DFT results

[r2SCAN+U+rVV10] CuPdSi2O6 (Pmna): maximum local magnetic moment = 0.74 μ_B, magnetic polarization J = 0.00 T, FM stabilisation energy against the most favourable competing order = -1 meV per magnetic atom
[HSE06 hybrid DFT] Ni2GeAs2TeO12 (P312): maximum local magnetic moment = 1.77 μ_B, magnetic polarization J = 0.00 T, FM stabilisation energy against the most favourable competing order = -5 meV per magnetic atom
[HSE06 hybrid DFT] Mn3Al3O8 (C2/m): maximum local magnetic moment = 3.99 μ_B, magnetic polarization J = 0.00 T, FM stabilisation energy against the most favourable competing order = -33 meV per magnetic atom
[r2SCAN meta-GGA] Cu13Ta2Nb10O36 (C2/m) (remark: the magnetic order is undecided): maximum local magnetic moment = 0.08 μ_B, magnetic polarization J = 0.01 T, abs((N_↑ − N_↓)/(N_↑ + N_↓)) at E_F = 74 %
[r2SCAN meta-GGA] KBaNiUO6 (P4/nmm): maximum local magnetic moment = 0.88 μ_B, magnetic polarization J = 0.00 T, FM stabilisation energy against the most favourable competing order = -3 meV per magnetic atom
[r2SCAN meta-GGA] Sc6SbSe4 (Cmcm) (remark: the magnetic order is undecided): maximum local magnetic moment = 0.09 μ_B, magnetic polarization J = 0.03 T, abs((N_↑ − N_↓)/(N_↑ + N_↓)) at E_F = 6 %, FM stabilisation energy against the most favourable competing order = 1 meV per magnetic atom
[r2SCAN+U] Ca2Mn2O5 (Pbam): maximum local magnetic moment = 3.15 μ_B, magnetic polarization J = 0.00 T, FM stabilisation energy against the most favourable competing order = -79 meV per magnetic atom
[r2SCAN+rVV10] Li3As4O12 (C2/m) (remark: the magnetic order is undecided): maximum local magnetic moment = 0.39 μ_B, magnetic polarization J = 0.06 T, FM stabilisation energy against the most favourable competing order = 0.0 meV per magnetic atom
[r2SCAN meta-GGA] YPaAs2 (R-3m): maximum local magnetic moment = 0.91 μ_B, magnetic polarization J = 0.00 T, abs((N_↑ − N_↓)/(N_↑ + N_↓)) at E_F = 0.00 %, FM stabilisation energy against the most favourable competing order = -14 meV per magnetic atom
[r2SCAN meta-GGA] K8Gd8O13N3H3 (R-3m) (remark: the magnetic order is undecided): maximum local magnetic moment = 6.89 μ_B, magnetic polarization J = 0.15 T, FM stabilisation energy against the most favourable competing order = -4 meV per magnetic atom
[r2SCAN+U] Ni5SiO7 (R3m): maximum local magnetic moment = 1.72 μ_B, magnetic polarization J = 0.10 T, FM stabilisation energy against the most favourable competing order = -71 meV per magnetic atom
[r2SCAN meta-GGA] Cu3Al10Se17 (C2) (remark: the magnetic order is undecided): maximum local magnetic moment = 0.18 μ_B, magnetic polarization J = 0.02 T, abs((N_↑ − N_↓)/(N_↑ + N_↓)) at E_F = 91 %, FM stabilisation energy against the most favourable competing order = 0.0 meV per magnetic atom
[r2SCAN+U] Ti23RuO48 (Cm) (remark: the magnetic order is undecided): maximum local magnetic moment = 1.08 μ_B, magnetic polarization J = 0.03 T, FM stabilisation energy against the most favourable competing order = 0.0 meV per magnetic atom
[r2SCAN meta-GGA] La2FeIr3 (R-3m): maximum local magnetic moment = 3.02 μ_B, magnetic polarization J = 0.00 T, abs((N_↑ − N_↓)/(N_↑ + N_↓)) at E_F = 0.00 %, FM stabilisation energy against the most favourable competing order = -11 meV per magnetic atom
[r2SCAN meta-GGA] Ni3Pt4 (R3): maximum local magnetic moment = 1.01 μ_B, magnetic polarization J = 0.51 T, abs((N_↑ − N_↓)/(N_↑ + N_↓)) at E_F = 63 %, FM stabilisation energy against the most favourable competing order = 82 meV per magnetic atom
[r2SCAN+U] BaSr11Fe8O24 (P4mm): maximum local magnetic moment = 3.76 μ_B, magnetic polarization J = 0.00 T, FM stabilisation energy against the most favourable competing order = -199 meV per magnetic atom
[r2SCAN+rVV10] CaSc3Mg2 (P-6m2): maximum local magnetic moment = 0.40 μ_B, magnetic polarization J = 0.00 T, abs((N_↑ − N_↓)/(N_↑ + N_↓)) at E_F = 0.00 %, FM stabilisation energy against the most favourable competing order = -18.8 meV per magnetic atom
[r2SCAN meta-GGA] full-Heusler Rh2MnPb: maximum local magnetic moment = 4.08 μ_B, magnetic polarization J = 0.91 T, abs((N_↑ − N_↓)/(N_↑ + N_↓)) at E_F = 58 % [experiment: saturation moment per atom 1.03 μB (saturation magnetisation)]
[r2SCAN meta-GGA] Sc4Co7Ge6 (Im-3m): maximum local magnetic moment = 0.88 μ_B, magnetic polarization J = 0.00 T, abs((N_↑ − N_↓)/(N_↑ + N_↓)) at E_F = 0.00 %
[r2SCAN meta-GGA] Mn2SiO5 (Pnnm): maximum local magnetic moment = 3.21 μ_B, magnetic polarization J = 0.00 T, FM stabilisation energy against the most favourable competing order = -51 meV per magnetic atom
[r2SCAN meta-GGA] CaGd2O4 (Fd-3m): maximum local magnetic moment = 6.86 μ_B, magnetic polarization J = 0.00 T, FM stabilisation energy against the most favourable competing order = -4 meV per magnetic atom
[r2SCAN meta-GGA] Ni3Pt2Be4 (I4/mmm) (remark: the magnetic order is undecided): maximum local magnetic moment = 0.18 μ_B, magnetic polarization J = 0.04 T, abs((N_↑ − N_↓)/(N_↑ + N_↓)) at E_F = 3 %, FM stabilisation energy against the most favourable competing order = 0.0 meV per magnetic atom
[r2SCAN meta-GGA] Mg2Ni2Ir11Cu3Zn2 (Pmm2) (remark: the magnetic order is undecided): maximum local magnetic moment = 0.45 μ_B, magnetic polarization J = 0.04 T, abs((N_↑ − N_↓)/(N_↑ + N_↓)) at E_F = 12 %, FM stabilisation energy against the most favourable competing order = 0.0 meV per magnetic atom
[HSE06 hybrid DFT] CuFeMo2O8 (C2/c): maximum local magnetic moment = 4.02 μ_B, magnetic polarization J = 0.00 T, FM stabilisation energy against the most favourable competing order = -2 meV per magnetic atom
[r2SCAN meta-GGA] FeB3 (P2_1/m): maximum local magnetic moment = 0.74 μ_B, magnetic polarization J = 0.00 T, abs((N_↑ − N_↓)/(N_↑ + N_↓)) at E_F = 0.00 %, FM stabilisation energy against the most favourable competing order = -21 meV per magnetic atom
[HSE06 hybrid DFT] SrLaPrCo2ThO8 (P4mm) (remark: 4f moments left out): maximum local magnetic moment = 2.51 μ_B, magnetic polarization J = 0.00 T, FM stabilisation energy against the most favourable competing order = -96 meV per magnetic atom
[r2SCAN meta-GGA] ScCo6Ge6 (P6/mmm) (remark: the magnetic order is undecided): maximum local magnetic moment = 0.38 μ_B, magnetic polarization J = 0.00 T, abs((N_↑ − N_↓)/(N_↑ + N_↓)) at E_F = 0.00 %, FM stabilisation energy against the most favourable competing order = 0.0 meV per magnetic atom
[r2SCAN+rVV10] Cu6BC5N2 (P3m1): maximum local magnetic moment = 0.10 μ_B, magnetic polarization J = 0.02 T, abs((N_↑ − N_↓)/(N_↑ + N_↓)) at E_F = 20 %, FM stabilisation energy against the most favourable competing order = 11 meV per magnetic atom
[r2SCAN meta-GGA] CuNi2Se6 (P21/c): maximum local magnetic moment = 1.14 μ_B, magnetic polarization J = 0.01 T, abs((N_↑ − N_↓)/(N_↑ + N_↓)) at E_F = 12 %, FM stabilisation energy against the most favourable competing order = -35 meV per magnetic atom
[r2SCAN+U] Ti11IrO24 (C2) (remark: the magnetic order is undecided): maximum local magnetic moment = 0.44 μ_B, magnetic polarization J = 0.03 T, FM stabilisation energy against the most favourable competing order = -0.4 meV per magnetic atom
[r2SCAN meta-GGA] KLaO (P4/nmm): maximum local magnetic moment = 0.07 μ_B, magnetic polarization J = 0.05 T, abs((N_↑ − N_↓)/(N_↑ + N_↓)) at E_F = 26 %
[r2SCAN meta-GGA] 2H-NbS2: maximum local magnetic moment = 0.44 μ_B, magnetic polarization J = 0.00 T, FM stabilisation energy against the most favourable competing order = -6 meV per magnetic atom